Ba2S5ZnZr (#139) by r²SCAN → formation energy -1.77 eV/atom
AlFe2Lu3Si2 (#63) by r²SCAN → density 8.20 g/cm³, cohesive energy 4.89 eV/atom, states at Fermi level 0.603 per eV per atom
CoS4Ta (#8) by r2SCAN+rVV10 → volume 18.4 Å³/atom
Fe2IrV (#216) by r²SCAN → bulk modulus 218 GPa
ZnHf2O5 (Cmcm) by HSE → calculated band gap 5.73 eV
PbSe2 (#205) by r2SCAN+rVV10 → volume 30.8 Å³/atom
Mn2O5V (#15) by r²SCAN → shear modulus 53 GPa, Young's modulus 137 GPa
AlCMn3 (#221) by GGA-PBEsol → shear modulus 148 GPa, Young's modulus 369 GPa
LiV3O8 (P21/m) by r2SCAN+rVV10 → calculated band gap 1.90 eV
YCoIn2 (Pmma), double counting: fixed, bands: r2scan, kelvin: 600 by r2SCAN+DMFT at 600 K with a fixed double counting, paramagnetic → paramagnet's gap by DMFT 0.0 eV
GeS2 (#82) by HSE → formation energy -0.39 eV/atom [expt.: GeS2 (P21/c): formation enthalpy -125 kJ/mol (at 298 K, by fluorine bomb calorimetry)]
LaTe2Tl (#166) by r2SCAN+rVV10 → shear modulus 18 GPa, Young's modulus 46 GPa
AlO6Ti3 (#33) by r²SCAN → formation energy -3.16 eV/atom
MgNiFeSnSe4 (Pmma) by r2SCAN+rVV10 → largest atomic moment 3.19 μB, magnetisation 0.00 T, size of the spin polarisation at Fermi level 0.00 %, lead of parallel spins over the best other order -115 meV per magnetic atom
Fr4SrCdPo4 (I222) by r2SCAN+rVV10 → bulk modulus 14 GPa
Bi3O4 (#2) by r2SCAN+rVV10 → calculated least direct gap 0.85 eV